[DFT (r2SCAN)] rhombohedral HgAgF3 (space group R3c, no. 161): atomic volume = 15 Å³/atom
[r2SCAN+rVV10] triclinic C9H10Br3NO (space group P-1, no. 2): atomic volume = 11 Å³/atom [observed: volume 11.17 Å³/atom (150 K, diffraction)]
[DFT (r2SCAN)] cubic Fe4WZr (space group F-43m, no. 216): atomic volume = 14 Å³/atom
[DFT (r2SCAN)] Y3ScS4 (space group Cmmm): atomic volume = 20 Å³/atom
[r2SCAN+rVV10] rhombohedral CuLi4I5 (space group R3m, no. 160): atomic volume = 31 Å³/atom
[DFT (r2SCAN)] hexagonal Au5Y (space group P-62m, no. 189): atomic volume = 19 Å³/atom
[r2SCAN+U] alpha-manganese(III) oxide (space group Pbca, no. 61): atomic volume = 11 Å³/atom [observed: volume 10.43 Å³/atom (diffraction)]
[r2SCAN+U+rVV10] Rb3CdMn2Cl9 (space group P-3m1): atomic volume = 26 Å³/atom
[DFT (r2SCAN)] Y2Ni7 (space group P63/mmc): atomic volume = 14 Å³/atom
[DFT (r2SCAN)] hexagonal CuHoGe (space group P63/mmc, no. 194): atomic volume = 19 Å³/atom
[r2SCAN+rVV10] monoclinic Hg2PbTl2Se4 (space group C2/m, no. 12): atomic volume = 29 Å³/atom
[DFT (r2SCAN)] tetragonal CoYbGeH (space group P4/nmm, no. 129): atomic volume = 14 Å³/atom
[DFT (r2SCAN)] tetragonal SnAgMg (space group I4/mmm, no. 139): atomic volume = 22 Å³/atom
[DFT (r2SCAN)] rhombohedral ordered MgIn0.5Al0.5 (space group R-3m, no. 166): atomic volume = 21 Å³/atom
[DFT (r2SCAN)] orthorhombic ordered LaGa2.5Al0.5 (space group Amm2, no. 38): atomic volume = 22 Å³/atom
[r2SCAN+rVV10] monoclinic C12H18ClNO2 (space group P21, no. 4): atomic volume = 9 Å³/atom
[r2SCAN+rVV10] monoclinic UScSe4 (space group P2/m, no. 10): atomic volume = 28 Å³/atom
[DFT (r2SCAN)] orthorhombic Nb2S2ICl (space group Imm2, no. 44): atomic volume = 23 Å³/atom
[DFT (r2SCAN)] Zr6Si2P (space group P-62m): atomic volume = 19 Å³/atom
[DFT (r2SCAN)] cubic Hg3Ag4KF12 (space group Im-3, no. 204): atomic volume = 16 Å³/atom
[DFT (r2SCAN)] cubic perovskite NiCaH3: atomic volume = 9 Å³/atom [observed: volume 8.96 Å³/atom (diffraction)]
[DFT (r2SCAN)] monoclinic Cu3P4O14 (space group P21/c, no. 14): atomic volume = 12 Å³/atom
[DFT (r2SCAN)] orthorhombic AuPt2Ba5 (space group Cmcm, no. 63): atomic volume = 45 Å³/atom
[DFT (r2SCAN)] orthorhombic PdEu (space group Cmcm, no. 63): atomic volume = 25 Å³/atom
[DFT (r2SCAN)] rhombohedral Ga5Zn2 (space group R-3m, no. 166): atomic volume = 18 Å³/atom
[DFT (r2SCAN)] Ra2CdOsO6 (space group Fm-3m): atomic volume = 15 Å³/atom
[r2SCAN+rVV10] orthorhombic C4H4N6S4Zn (space group P212121, no. 19): atomic volume = 13 Å³/atom [observed: volume 13.62 Å³/atom (293 K, diffraction)]
[DFT (r2SCAN)] orthorhombic AlSc3O (space group Cmmm, no. 65): atomic volume = 17 Å³/atom
[DFT (r2SCAN)] orthorhombic Al5TaTi6 (space group Cmmm, no. 65): atomic volume = 16 Å³/atom
[r2SCAN+rVV10] orthorhombic MgAgRbSe2 (space group Cmme, no. 67): atomic volume = 28 Å³/atom
[DFT (r2SCAN)] tetragonal ZnCu2MgLa (space group I-4m2, no. 119): atomic volume = 19 Å³/atom
[r2SCAN+U] trigonal Co2YBa2F11 (space group P32, no. 145): atomic volume = 15 Å³/atom